Computed values

At the DFT-r2SCAN level, Na2BiSbSe4 (Cm, no. 8) shows an E_f of -0.79 eV per atom.

According to DFT-r2SCAN, TaVMnCo2NiSb3 (Cm, no. 8) has a V/N of 17.0 Å³/atom.

At the DFT-r2SCAN level, MnAlGe(310) (Imm2, no. 44) shows a γ_surf of 1.11 J m⁻².

At the DFT-r2SCAN level, Ta2CP (P63/mmc, no. 194) shows an E_f of -0.83 eV per atom.

According to AMSET without the carriers' screening of phonons (r2SCAN's bands fitted to HSE06's, with spin-orbit coupling), V2O5 (P4/n, no. 85) (temperature: 900, bands: hse06, carriers: electrons, doping: 19) has an electron mobility at 900 K (AMSET) of 2 cm²/(V s), an AMSET electron mobility along the second-best axis at 900 K of 3 cm²/(V s), a Fröhlich scattering fraction for electrons in the impurity-free crystal at 900 K of 96 %, a polar optical phonon scattering rate of electrons in the pure crystal at 900 K of 468.8 per ps, a μe (n = 10¹⁹ cm⁻³, 900 K, AMSET) of 2 cm²/(V s) and a σ (AMSET, ne = 10¹⁹ cm⁻³, T = 900 K) of 3 S/cm.

According to DFT-r2SCAN, Ni2Cu3Be4Ga (P4/mmm, no. 123) (spin-orbit: if heavy) has a r2SCAN resistivity of a square wire of width 8 nm at 300 K, including any spin-orbit correction of 13.8 μΩ cm.

According to phonons alone in r2SCAN, at 300 K, Li3Pd4Be16Al (P-43m, no. 215) (spin-orbit: if heavy) has a ρph(300 K) of 13.89 μΩ cm and an electronic mean free path ℓ at T = 300 K from r²SCAN, with any spin–orbit coupling correction included of 14.7 nm.

At the r2SCAN+rVV10 level, GaAsSe (R-3m, no. 166) shows a theoretical smallest direct gap of 0.58 eV.

At the DFT-r2SCAN level, Bi4GeO7Te (Pmc21, no. 26) shows a bulk modulus K of 61 GPa.

At the DFT-r2SCAN level, Ti4ZnB6 (Cmmm, no. 65) shows an electrical resistivity due to phonon scattering at 300 K in the direction of highest conductivity, calculated with r²SCAN of 15.38 μΩ cm, a resistivity anisotropy ρ_max/ρ_min (r2SCAN) of 2.09, an electrical resistivity due to phonon scattering at 77 K, calculated with Ziman's formula and the r2SCAN functional of 0.82 μΩ cm, a phonon-limited temperature coefficient of resistivity α (r2SCAN, 300 K) of 0.519 % per K, a τ_Drude (300 K, r2SCAN) of 29.4 fs and a ħω_p (r²SCAN) of 2.98 eV.

According to DFT-r2SCAN, C15b Laves phase CaMgNi4 has a width of the photon-energy range with indefinite permittivity of 0.00 eV, a CIELAB chroma C*ab of 10, a lightness index L* of 83, a red–green coordinate a* of -2, a b* color value (+ yellow, − blue) of 10 and a smallest eigenvalue of the plasma frequency tensor of 3.36 eV.

At the DFT-r2SCAN level, ReB2-type MnB2 shows a V/N of 7.7 Å³/atom. Measurements on MnB2 (P6/mmm) find a volume of 7.92 Å³/atom (diffraction).

According to DFT-HSE06, olivine-type Ca2GeS4 has a theoretical smallest direct gap of 3.75 eV.

At the DFT-r2SCAN level, SiB4O8 (Cc, no. 9) shows a V/N of 9.0 Å³/atom.

At the DFT-r2SCAN level, CrNiSb2(02-21) (P-3m1, no. 164) shows a workfunction of 4.51 eV.

At the DFT-r2SCAN level, IrPTe(001) (Pbca, no. 61) shows a γ_surf of 0.74 J m⁻².

According to r2SCAN+rVV10, Ag3SnGe3SiP6(112) (I222, no. 23) (remark: may be polar) has a γ_surf of 0.98 J m⁻².

At the AMSET without the carriers' screening of phonons (r2SCAN's bands fitted to HSE06's, with spin-orbit coupling) level, K4Sn2Sb2BrCl (R3m) (temperature: 600, bands: hse06, carriers: electrons, doping: 19) shows a polar optical phonon scattering rate of electrons in the pure crystal at 600 K of 95.2 per ps and an AMSET-predicted Seebeck coefficient α at 600 K for 10¹⁹ cm⁻³ electron doping of -310 uV/K.

At the Meep, on r2SCAN level, ScWMoB6 (R3m, no. 160) (gap: HSE06, wavelength: 193, period: 100, width: 30, height: 150) shows a wire-grid PER at 193 nm of 26.8 dB and a wire-grid polarizer transmittance at 193 nm of 28 %.

According to DFT-r2SCAN, Rh4Si3As (Cmc21, no. 36) has a V/N of 14.2 Å³/atom.

At the r2SCAN+U, with HSE06's ε∞ level, β-Cu2V2O7 shows a highest phonon frequency at Γ with the non-analytical term correction of 1026 cm^-1 and a largest principal refractive index of 2.11.

At the DFT-r2SCAN level, Mn3Co3Ge2Si(10-10) (P-62m, no. 189) shows a γ_surf of 1.57 J m⁻².

According to r2SCAN0, HoLuF6 (Fm-3m, no. 225) (remark: 4f levels left out) has a theoretical smallest direct gap of 10.36 eV.

At the DFT-r2SCAN level, LuAuO2 (R-3m, no. 166) shows a total magnetic moment per atom of 0.00 μB/atom.